AlY, thin film exposing the (001) face, thickness ≈ 11 Å, Ga substituted for the outermost Al by LDA -> work function 3.59 eV
alpha-Li2IrO3 [C2/m], (010) surface, 4.2 Å film by r²SCAN -> work function 4.35 eV
Mg4RhPd2Au [R-3m], (11-20) surface, 4.5 Å film by HSE -> work function 3.78 eV
TiMo4 [R-3m], (0001) surface, 4.5 Å film by HLE17 -> work function 3.97 eV
NiCoAs(10-10) [P-62m, no. 189], 15.6 Å slab by r²SCAN -> work function 4.82 eV
AlB2-type scandium diboride(10-11) [P6/mmm, no. 191], 12.8 Å slab by HSE -> work function 3.80 eV [measured: ScB2 (P6/mmm): work function = 2.8 eV (Richardson value, stabilized emission, A = 4.6 A/cm2/K2, thermionic emission)]
CoCu3Sn6 [P21/c], (001) surface, 4.6 Å film by HSE -> work function 4.36 eV
BiSnTi4N2(11-20) [P-6m2, no. 187], 8.0 Å slab by HSE -> work function 3.78 eV
FeNi3(11-20) [R-3m, no. 166], 7.4 Å slab by GGA-PBEsol -> work function 4.45 eV
Co [P6/mmm], (0001) surface, 8.8 Å film by r²SCAN -> work function 4.87 eV [measured: Co (hcp, P63/mmc): work function = 5.1 eV ((0001) face, 300 K, photoemission)]
NiScMg, thin film exposing the (001) face, film thickness ~8 Å, plane indexed on the ordered lattice by HSEsol+SOC -> work function 3.69 eV
Y2RhAl4Ge2 [I4/mmm], (100) surface, 8.3 Å film by GGA-PBEsol -> work function 4.06 eV
HgTi, thin film exposing the (101) face, with a thickness of about 14 Å by GGA-PBEsol (remark: doubtful) -> work function 4.51 eV
VTiN(100) [P4/nmm, no. 129], 4.5 Å slab by r²SCAN -> work function 3.42 eV
AgBa2(10-10) [P-3m1, no. 164], 8.2 Å slab by HSE -> work function 2.29 eV
InAu2Mg3(101) [P4/mmm, no. 123], 6.3 Å slab by r2SCAN+D3(BJ)-ATM -> work function 3.94 eV